Computed values

| compound | space group | system | method | remark | result | expt. |
|---|---|---|---|---|---|---|
| Cu1 P1 Ru1 | F4̄3m, no. 216 | - | MS1 | - | V/N 13.3 Å³ per atom | - |
| Co2 Fe1 Zr2 | Immm, no. 71 | - | DFT (PBEsol) | - | a 3.748 Å; lattice parameter b 5.060 Å; lattice parameter c 7.831 Å; theoretical density 7.964 g cm⁻³; average nearest-neighbour interatomic distance 2.455 Å | - |
| Hf1 Mg1 Ni4 | F4̄3m, no. 216 | -3.6% biaxial strain in the (001) plane | PET-MAD-S 1.6 (machine-learned potential) | - | total energy per atom referenced to zero strain 29.54 meV per atom; average in-plane stress (σxx + σyy)/2 (tensile > 0) -10.86 GPa | - |
| Ba1 Ca1 O6 Ti2 | Cm, no. 8 | - | DFT (r2SCAN) | - | theoretical density 5.004 g cm⁻³; average nearest-neighbour interatomic distance 2.039 Å; a 5.617 Å; lattice parameter b 5.578 Å; lattice parameter c 7.819 Å; β (conventional cell) 90.01 deg | - |
| C₃₂H₃₀O₈S₂ | P1̄, no. 2 | at 2 GPa | HISS | doubtful | directional harmonic mean hole mass ⟨1/mh*⟩⁻¹ 6.728 m_0 | - |
| Ca1 K1 Nb2 O6 | Cmmm, no. 65 | +4.5% shear strain between [010] and [001] | SevenNet-0 (machine-learned potential) | - | total energy per atom referenced to zero strain 4.924 meV per atom; shear stress 2.694 GPa | - |
| Ba1 Se2 Te1 | P4mm, no. 99 | - | PET-OMat-S (machine-learned potential) | without LO-TO splitting | ω_max(Γ) 138 cm⁻¹ | - |
| C1 Fe3 N5 Ti3 | P3m1, no. 156 | on the lattice of Ti3Al3CN5 | OFR2 | - | near-Fermi-level density of states (DOS, window half-width ≈ 0.4 eV) 0.595 states/eV per atom; spin polarisation in the vicinity of the Fermi level -45.17 %; largest atomic spin magnetic moment 3.365 μ_B | - |
| Mn13Fe3 | Amm2 | -2.4% biaxial strain in the (100) plane | DFT (PBEsol) | doubtful | a 7.192 Å; lattice parameter b 6.705 Å; lattice parameter c 6.839 Å; theoretical density 8.879 g cm⁻³; average nearest-neighbour interatomic distance 2.383 Å; shortest bond length from Mn to its first coordination sphere 2.377 Å | - |
| Mg3 S2 Se1 | Imm2, no. 44 | - | PET-OMAD-S+D3(BJ) (machine-learned potential) | - | V/N 23.0 Å³ per atom | - |
| Co1 S5 Sb3 Se3 | Cm, no. 8 | - | hybrid DFT (HSE06) | doubtful: it includes the strain energy of another functional's geometry | E_form -0.14 eV per atom | - |
| B4 Ta3 | Immm, no. 71 | +1.2% biaxial strain in the (001) plane | DFT (r2SCAN) | - | theoretical band gap 0.00 eV | - |
| Ba1 Cs2 Ge2 Te4 | C2/m, no. 12 | on the lattice of Cs2BaSn2Te4 | TPSS | - | theoretical band gap 0.58 eV | - |
| Cl5 Sb1 | P6₃/mmc, no. 194 | - | HSE06+BSE | - | binding energy Eb of the lowest-energy direct exciton 1.970 eV; optical gap (lowest bright exciton) 1.978 eV | - |
| 4Hb-TaS₂ | - | +0.5% biaxial strain in the (0001) plane | r2SCAN+D3(BJ) | - | V/N 19.3 Å³ per atom | unstrained TaS2 (Fmm2): volume 35.06 Å³/atom (diffraction) |
| Mg3PtAu2 | P4/mmm | - | DFT (PBEsol) | - | lowest zone-center optical phonon frequency (negative if imaginary) 61.35 cm⁻¹ | - |
| Mo1 Ta2 W9 | P3̄m1, no. 164 | - | DFT (r2SCAN) | - | V/N 16.2 Å³ per atom | - |
| Co1 In2 Sn1 | P6₃/mmc, no. 194 | - | DFT (PBEsol) | - | E_form 0.14 eV per atom | - |
| Ga1 In1 K2 Sb2 | Cm, no. 8 | - | DFT (r2SCAN) | doubtful: the gap is so narrow that the bands may be inverted | directional harmonic mean hole mass ⟨1/mh*⟩⁻¹ 0.423 m_0 | - |
| Cu3 K1 P2 Rb2 | R3̄m, no. 166 | - | DFT (PBEsol) | - | directional harmonic mean hole mass ⟨1/mh*⟩⁻¹ 1.100 m_0; Voigt–Reuss–Hill shear modulus 9.39 GPa; aggregate Young's modulus Y (VRH) 25.29 GPa; elastic modulus C11 43.48 GPa; elastic modulus C12 12.97 GPa | - |
| Se2 Sn1 | I4/mcm, no. 140 | - | rVV10 | - | E_form -0.25 eV per atom | Se2 Sn1 (P-3m1): formation enthalpy -124.7 kJ/mol (298 K) |
| Ti2HfVN4 | R3m | +3% biaxial strain in the (0001) plane, other dimensions held | mBEEF | - | near-Fermi-level density of states (DOS, window half-width ≈ 0.2 eV) 0.524 states/eV per atom; total energy per atom referenced to zero strain 31.80 meV per atom; average in-plane stress (σxx + σyy)/2 (tensile > 0) 17.30 GPa | - |
| As4Te3 | R-3m | -0.8% biaxial strain in the (0001) plane | DFT (r2SCAN) | - | a 3.963 Å; lattice parameter c 41.08 Å; theoretical density 6.085 g cm⁻³; average nearest-neighbour interatomic distance 2.770 Å; shortest bond length from Te to its first coordination sphere 2.804 Å; maximum first-shell bond length around tellurium 2.971 Å | - |
| Au1 F4 Na1 | P4/mmm, no. 123 | - | DFT-LDA | - | lowest zone-center optical phonon frequency (negative if imaginary) -111.3 cm⁻¹ | - |
| Cs1 F4 P1 | C2, no. 5 | - | SCAN+rVV10 | doubtful: it includes the strain energy of another functional's geometry | E_form -2.72 eV per atom | - |
| Hf1 Se12 Zr3 | Cm, no. 8 | +3% uniaxial strain along [010] | DFT (r2SCAN) | - | theoretical band gap 0.88 eV | - |
| Mo1 Se8 V2 W1 | Cm, no. 8 | -0.8% biaxial strain in the (100) plane | vdW-DF-cx | - | near-Fermi-level density of states (DOS, window half-width ≈ 0.4 eV) 0.417 states/eV per atom | - |
| Ca1 Se1 | P6₃/mmc, no. 194 | - | SevenNet-0 (machine-learned potential) | - | V/N 26.8 Å³ per atom | - |
| Au1 Cu1 P1 S4 | I4̄, no. 82 | - | DFT (r2SCAN) | doubtful: it includes the strain energy of another functional's geometry | E_form -0.21 eV per atom | - |
| C2 Sc3 Y3 | C2, no. 5 | - | hybrid DFT (HSE06) | - | near-Fermi-level density of states (DOS, window half-width ≈ 0.2 eV) 0.864 states/eV per atom | - |
| Pd1 Pt1 Te6 Zn1 | P312, no. 149 | on the lattice of PdPtNiTe6 | MS-B86bl | - | near-Fermi-level density of states (DOS, window half-width ≈ 0.2 eV) 0.452 states/eV per atom | - |
| Pb4SSe2Te | P2/m | at 1.5 GPa | B1WC | - | theoretical direct band gap 0.665 eV | - |